We ran PBEsol on BaCaHg2Al2 (space group P-3m1, no. 164) and found that its elastic constant C33 is 68.50 GPa, its elastic constant C44 is 24.08 GPa, its Poisson's ratio (Hill average) is 0.222, its longitudinal speed of sound in a polycrystal is 3.665 km/s, its transverse speed of sound in a polycrystal is 2.191 km/s and its elastic Debye temperature is 243.6 K.
When Pd2In3 (space group P-3m1, no. 164) (-1.6% biaxial strain in the (0001) plane) is calculated with PBEsol, the lowest optical phonon at the zone centre (negative if imaginary) is 95.82 cm⁻¹.
When I2BrF (space group C2/m, no. 12) is calculated with r²SCAN+D3(BJ), the energy of formation is -0.66 eV/atom.
We ran PBEsol on ordered Sn0.5Ge0.5O2 (space group I-4m2, no. 119) (remark: doubtful) and found that its lattice thermal conductivity across the c axis at 300 K is 11.27 W/(m K) and its lattice thermal conductivity along the c axis at 300 K is 9.632 W/(m K).
When InAl2BP4 (space group R3m, no. 160) is calculated with PBEsol, the volume is 19.4 Å³/atom.
We ran r²SCAN on K2NaLiTe2 (space group P-4m2, no. 115) and found that its mean electronic relative permittivity is 3.968, its long-wavelength refractive index (mean over directions) is 1.992 and its birefringence (extraordinary less ordinary index) is -0.033.
When LaCuGa2Al4 (space group P4/mmm, no. 123) is calculated with r²SCAN+SOC, the energy of formation is -0.45 eV/atom.
We ran r²SCAN on CdBe6S7 (space group R3m, no. 160) and found that its hole mass (harmonic mean over directions) is 0.748 m_e.
We ran r²SCAN+rVV10 on Sc2Ru4ZnGa (space group P4/mmm, no. 123) and found that its density of states within about 0.2 eV of the Fermi level is 1.057 states/eV per atom.
We ran HSE06 on CsBr (space group P6_3/mmc, no. 194) (on the lattice of CsI) and found that its calculated band gap is 4.94 eV. Experimentally, unstrained CsBr (Pm-3m) has a band gap of 7.3 eV.
When Mg2AgInSe4 (space group I-42m, no. 121) is calculated with PBEsol, the lowest optical phonon at the zone centre (negative if imaginary) is 42.71 cm⁻¹.
When SrAg2PbCl6 (space group R-3, no. 148) (at 3 GPa) is calculated with HSE06, the calculated smallest direct gap is 4.771 eV.
When Rb3TeF (space group Pm-3m, no. 221) (+1% biaxial strain in the (001) plane) is calculated with HSE06 (remark: without LO-TO splitting), the top optical phonon is 183 cm-1.
We ran HSE06 on In5Ga2P5As2 (space group R3m, no. 160) (-0.75% biaxial strain in the (0001) plane) and found that its lowest optical phonon at the zone centre (negative if imaginary) is 31.65 cm⁻¹.
When BaCu2Te2 (space group P-3m1, no. 164) is calculated with SevenNet-l3i5 (machine-learned potential), the energy of formation is -0.69 eV/atom.
When Cu2GeTe3 (space group Imm2, no. 44) is calculated with LDA, the lowest optical phonon at the zone centre (negative if imaginary) is 48.66 cm⁻¹.